First-principles data

FeAs4 (iron arsenide) in C2/m, no. 12 by PBEsol => bulk modulus K 114 GPa
Sc-Sn-Bi compound Sc5SnBi4 in I4/m, no. 87, (110) face, 6.6 Å film by BEEF-vdW => electron work function 4.51 eV
B11 TiAg in P4/nmm, Mn substituting for Ti, 1 in 16 by HSE12s (remark: doubtful: the cells may be in different spin or electronic states, so their differences needn't come from the stated change) => D(E) averaged from about 0.4 eV below to about 0.4 eV above E_F 0.384 states/eV per atom
Nb2RuSi2 (niobium ruthenium silicide) in C2/m, no. 12, neutral ruthenium vacancy defect, 30-atom cell, from the pure elements by HSE06 (remark: doubtful: it includes the strain energy of another functional's geometry) => formation enthalpy 4.26 eV
Ni3GeTe2 in P63/mmc, sheet, 2 layers by r²SCAN+D3(BJ) => electron work function 4.36 eV
Cu2In2TeS3 in C2 by optPBE-vdW (remark: doubtful: the gap is so narrow that the bands may be crossed or inverted) => calculated band gap 0.02 eV
Cu4Si (copper silicide) in I4/m, no. 87 by r²SCAN => calculated band gap 0.00 eV
MgCuSb (magnesium copper antimonide) in Cmc21, no. 36, neutral lithium at an interstitial site, 24-atom cell, from the pure elements by vdW-DF3-opt1 (remark: doubtful: it includes the strain energy of another functional's geometry) => formation enthalpy 0.16 eV
VSn4Se10 in C2/m, sheet, 2 layers by rVV10 => calculated band gap 0.00 eV
La5Pb3Sb in P63/mcm, neutral Pb vacancy, 36-atom cell, from the pure elements by PBEsol => formation enthalpy 2.34 eV
Ga2AsSb in P1, no. 1 by HSE06 => calculated width of the largest electronic gap close to E_F 0.800 eV, calculated E_LUMO − E_HOMO 0.800 eV; vs lab value: GaAs0.5Sb0.5 (alloy, F-43m): band gap = 0.81 eV
ThIrAl in P31m by HSE06 => D(E) averaged from about 0.4 eV below to about 0.4 eV above E_F 0.478 states/eV per atom
AuSn2 in C2/c, (001) surface, 10.7 Å film by r²SCAN => electron work function 4.35 eV
Ca3AuIn3Ge2 (calcium gold indium germanide) in P-62m, no. 189 by r²SCAN => a 7.374 angstrom, unit-cell edge length c 4.494 angstrom, volumetric mass density 6.332 g/cm3, avg. NN distance r_NN 2.917 angstrom, shortest interatomic distance d_min 2.823 angstrom
HfSeTe, neutral Hf vacancy (next to 4 Se and 2 Te) in a sheet, 27-atom cell by r²SCAN+D3(BJ) (remark: doubtful) => electron affinity 4.64 eV
Ba-Sr-Zn-Al compound BaSrZnAl in R3m, no. 160 by PBEsol (remark: without LO-TO splitting) => top zone-centre optical mode 251 cm^-1
InGaB3Sb5 in Cm, no. 8 by r²SCAN-L => D(E) averaged from about 0.4 eV below to about 0.4 eV above E_F 0.084 states/eV per atom
Pt-Ag-Cu-Al compound Pt2AgCuAl4 in Pmm2, no. 25, aluminum-site germanium (site 4 of 4), 1 in 16 by PBEsol => D(E) averaged from about 0.4 eV below to about 0.4 eV above E_F 0.293 states/eV per atom
Ti2Pt2Cu2InAl in P-4m2, no. 115, neutral copper vacancy defect, 32-atom cell by LDA => D(E) averaged from about 0.4 eV below to about 0.4 eV above E_F 0.488 states/eV per atom
Tl2MnSiSe4 in I-42m, no. 121, neutral silicon vacancy defect, 32-atom cell, from the pure elements by MACE-MPA-0 (machine-learned potential) (remark: not the ground state) => formation enthalpy 2.66 eV
rhombohedral BiFeO3 in R3c, Ga substituting for Fe, 1 in 8 by N12 (remark: doubtful: it includes the strain energy of another functional's geometry) => substitutional energy -1.78 eV
Sc4GeO8 in C2/m, (100) surface, 10.1 Å film by HISS => calculated smallest valence-to-conduction band gap at the same k-point 6.648 eV
Sc-Ti-Ni compound ScTi3Ni8 in R3m, no. 160 by SevenNet-l3i5 (machine-learned potential) => bulk modulus K 163 GPa
MnBiSe2I in C2/m by TASK (remark: not the ground state) => calculated width of the largest electronic gap close to E_F 1.748 eV, calculated E_LUMO − E_HOMO 1.748 eV
Al3GaC3 in Pm by PBEsol+D3(BJ) => orientationally averaged effective hole mass (harmonic average) 0.648 mₑ
Ga2Te5 in I4/m by DD-r²SCANH => calculated width of the largest electronic gap close to E_F 1.644 eV, calculated E_LUMO − E_HOMO 1.644 eV; vs lab value: Ga2Te5 (I4/m): smallest direct gap = 1.36 eV (film, optical absorption corrected for scattering)
Ga3AlN4 (gallium aluminum nitride) in I-42m, no. 121, neutral nitrogen vacancy defect, 32-atom cell by PBEsol => avg. 1NN radial relaxation around the defect (+ outward, − inward) -0.059 angstrom, max. displacement of host atoms 0.085 angstrom
ZnO in I4/m, (100) surface, 8.2 Å film by r²SCAN => surface formation energy 0.75 J m⁻²
Ba3Sc2ZrO9 (barium scandium zirconium oxide) in P-3m1, no. 164 by r²SCAN+D3(BJ)-ATM => D(E) averaged from about 0.4 eV below to about 0.4 eV above E_F 0.800 states/eV per atom
Pd-Cu-Sn compound PdCuSn4 in Fmmm, no. 69, neutral tin-on-palladium antisite, 24-atom cell by PBEsol (remark: doubtful) => D(E) averaged from about 0.4 eV below to about 0.4 eV above E_F 0.412 states/eV per atom
Mg2Zn5Hg3S6Se4 in C2 by HSE06 => volume 23.4 A^3/atom
Nb4CrSi3 (niobium chromium silicide), thin (101)-oriented layer, about 9 Å thick by r²SCAN => electron work function 4.10 eV